Computed values

MgPb2SnSe4 (space group C2/m, no. 12), 3 GPa by PET-OMat-S (machine-learned potential) → cell volume per atom 25.7 Å³ per atom
AuAlTe2 (space group I-42d, no. 122) by r2SCAN → cell volume per atom 30.0 Å³ per atom
TiPdCoGa (space group F-43m) by HSE06 → electronic density of states near the Fermi level (within about 0.2 eV) 0.200 states/eV per atom, degree of spin polarisation around EF 58.55 %, largest on-site spin moment 1.878 μ_B
YRu2GeSi (space group I4mm), +3% biaxial strain in the (001) plane by PBEsol → frequency of the lowest Γ-point optical mode (negative values denote imaginary frequencies) 120.4 1/cm
Rh2PdGa (space group I4/mmm, no. 139) by PBEsol → elastic Debye temperature θD 348.5 K
Sn4TiS4Se6 (space group P3m1, no. 156) by r2SCAN+D3(BJ) → D_calc 5.147 g/cc, average distance from each atom to its closest neighbor 2.610 Å, cell length a 3.714 Å, c-axis lattice parameter 30.38 Å, ⟨d⟩ from the Ti site to its 6 NNs 2.541 Å
Mg2La3In (space group P4/mmm, no. 123) by PBEsol → enthalpy of formation -0.23 eV atom⁻¹
HfNb2 (space group Cmmm), on the lattice of TaNb2 by PET-MAD-S 1.6 (machine-learned potential) (remark: without LO-TO splitting) → highest-frequency Γ mode without LO–TO splitting 202 1/cm
Ni5SiP (space group P4/mmm) by BLYP → electronic density of states near the Fermi level (within about 0.2 eV) 0.634 states/eV per atom
Ag2La2ON3 (space group Pm) by r2SCAN → bulk modulus K 92 GPa
wurtzite MgTe by HSE06+BSE → refractive index at 589 nm including excitonic effects 2.768
ScTa5 (space group P-62m, no. 189) by PBEsol (remark: without LO-TO splitting) → highest-frequency Γ mode without LO–TO splitting 210 1/cm
TiIrRhCd (space group F-43m, no. 216) by HSE06 → enthalpy of formation -0.65 eV atom⁻¹
LiGaGe (space group F-43m) by OFR2 → cell volume per atom 17.2 Å³ per atom; vs experimental value: LiGaGe (P63mc): volume = 17.07 Å³/atom (diffraction)
RbRhSe2 (space group R-3m, no. 166) by r2SCAN → electron band mass 0.32 mₑ
Ti6Nb3Ni2Pd (space group Cmmm, no. 65) by PBEsol (remark: doubtful: it relaxed to a cell whose proportions differ from the given one's by over 8%) → cell volume per atom 15.3 Å³ per atom